Calculated properties

crystal & symmetry & system & method & remark & result & observed \\
\hline
Ti-Co-Au compound Ti$_{3}$Co$_{2}$Au$_{3}$ & P$\bar{6}$2m & - & DFT-PBEsol & - & formation enthalpy -0.47 eV per atom & - \\
vanadium nickel germanide (VNi$_{2}$Ge) & I4/mmm & - & DFT-r2SCAN & - & net magnetic moment μ 0.33 μ_B/atom & - \\
L12 TiPt3 & Pm-3m & - & DFT-PBEsol & - & volume 14.8 Å³ per atom & volume 14.80 Å³/atom (diffraction) \\
MgY2Cu2 & P4/mbm & - & vdW-DF2 & - & theoretical bandgap 0.00 eV & - \\
TlGeSbBr$_{6}$ & P312 & - & PET-OMAD-S (machine-learned potential) & - & C44 6.95 GPa; Poisson's ratio ν$_{H}$ in the Hill approximation 0.356; aggregate compressional wave velocity V$_{P}$ 2.189 km s⁻¹; polycrystalline transverse sound velocity 1.034 km s⁻¹; Θ$_{D}$ (elastic) 106.0 K & - \\
C$_{9}$H$_{7}$As$_{3}$ & P$\bar{1}$ & P = 1 GPa & MACE-MPA-0+D3(BJ) (machine-learned potential) & - & volume 13.2 Å³ per atom & - \\
strontium lutetium iron oxide (Sr$_{2}$LuFeO$_{6}$) & Fm$\bar{3}$m & -1% equibiaxial strain in (001) & MACE-MPA-0 (machine-learned potential) & not the ground state & volume 13.1 Å³ per atom & - \\
platinum sulfide (PtS$_{2}$) & R$\bar{3}$m & P = 2 GPa & DD-r²SCANH & - & theoretical lowest direct band-gap energy E$_{dir}$ 1.951 eV & - \\
titanium aluminum nitride (TiAlN$_{2}$) & R$\bar{3}$m & - & RPA@r²SCAN & - & formation enthalpy -1.48 eV per atom & - \\
GdAuOSe & P4/nmm & - & DFT-PBEsol & - & harmonic mean of the directional hole effective masses 0.263 m_e; maximum spin magnetic moment on a single atom 6.840 Bohr magnetons & - \\
CrAsSiO & Pmma & - & DFT-HSE06 & - & theoretical bandgap 0.00 eV & - \\
strontium cobalt antimonide (SrCoSb) & P6$_{3}$/mmc & in the SrPdSb lattice & DFT-r2SCAN & - & net magnetic moment μ 0.62 μ_B/atom & - \\
Co-Pd-Pt compound Co$_{2}$Pd$_{2}$Pt & I4mm & - & DFT-PBEsol & without LO-TO splitting & highest Γ-point phonon frequency 264 cm-1 & - \\
Cr-Ni-Sn compound CrNi$_{12}$Sn$_{3}$ & P4/mmm & - & DFT-PBEsol & - & theoretical bandgap 0.00 eV & - \\
Co2NiAl & Fm-3m & - & DFT-HSE06 & - & theoretical bandgap 0.00 eV & - \\
V-Pt-Pd-Cu compound VPtPdCu & F$\bar{4}$3m & - & SCAN+rVV10 & - & electronic density of states near the Fermi level (within about 0.2 eV) 0.892 states/eV per atom; Fermi-surface average of v$_{F}$ 2.397 10⁵ m/s & - \\
Li3AgSc4Se8 & P-3m1 & - & DFT-PBEsol & - & volume 20.2 Å³ per atom & - \\
C$_{12}$H$_{16}$CdN$_{2}$S$_{8}$ & C2/m & -1.6% equibiaxial strain in (010) & DSH & - & theoretical lowest direct band-gap energy E$_{dir}$ 3.582 eV & - \\
manganese carbide (Mn$_{2}$C) & P6$_{3}$/mmc & - & DFT-HSE06 & - & electronic density of states near the Fermi level (within about 0.2 eV) 0.379 states/eV per atom; Voigt–Reuss–Hill shear modulus 259.1 GPa; E$_{Hill}$ 629.7 GPa; C11 674.1 GPa; C12 206.7 GPa; C13 175.6 GPa & - \\
vanadium boride (V$_{3}$B$_{2}$) & P4/mbm & - & DFT-HSE06 & - & electronic density of states near the Fermi level (within about 0.2 eV) 0.221 states/eV per atom & - \\
Mg-Cu-Ga compound Mg$_{6}$CuGa & Amm2 & - & revTPSS & - & theoretical bandgap 0.00 eV & - \\
hafnium vanadium sulfide (Hf$_{2}$VS$_{6}$) & R$\bar{3}$ & +3% equibiaxial strain in (0001) & rev-vdW-DF2 & - & a 6.245 Å; c-axis lattice parameter 16.89 Å; mass density 5.242 g/cm^3; nearest-neighbor distance averaged over all atoms 2.457 Å; shortest V–X distance (X in the first shell) 2.431 Å; longest V bond length in the first coordination shell 2.431 Å & - \\
InAl3N2As2 & Cm & - & MACE-MPA-0 (machine-learned potential) & doubtful: it relaxed to a cell whose proportions differ from the given one's by over 8% & formation enthalpy -0.48 eV per atom & - \\
hafnium antimonide (Hf$_{5}$Sb$_{4}$) & I4/m & - & SCAN & - & electronic density of states near the Fermi level (within about 0.2 eV) 0.816 states/eV per atom & - \\
La-Ni-Ru-Sn compound LaNiRuSn$_{2}$ & P4/nmm & - & DFT (LDA) & - & theoretical bandgap 0.00 eV & - \\
SrAsH & R3m & +1.5% equibiaxial strain in (0001) & PET-OMat-S+D3(BJ) (machine-learned potential) & - & volume 21.8 Å³ per atom & - \\
Co-Ni compound CoNi$_{5}$ & C2/m & - & DFT (LDA) & - & net magnetic moment μ 0.77 μ_B/atom & - \\
K2SI3Br3 & Fmm2 & - & DFT-r2SCAN & - & median photon energy hν for optical transitions 2.777 eV & - \\
H$_{8}$NC$_{3}$Cl & P2$_{1}$/c & - & DFT-r2SCAN & - & shortest H–X distance (X in the first shell) 1.039 Å; longest H bond length in the first coordination shell 1.096 Å & - \\
Y$_{2}$TaP$_{3}$O & Immm & - & DFT-r2SCAN & - & theoretical bandgap 0.00 eV & - \\
NbMn2Ga & Fm-3m & - & WC & - & electronic density of states near the Fermi level (within about 0.2 eV) 1.059 states/eV per atom; Fermi-surface average of v$_{F}$ 1.936 10⁵ m/s; electron spin polarization in an energy window around E$_{F}$ 7.22 %; maximum spin magnetic moment on a single atom 2.304 Bohr magnetons & - \\
Sc4PdCo3 & R-3m & - & DFT-PBEsol & - & volume 15.3 Å³ per atom & - \\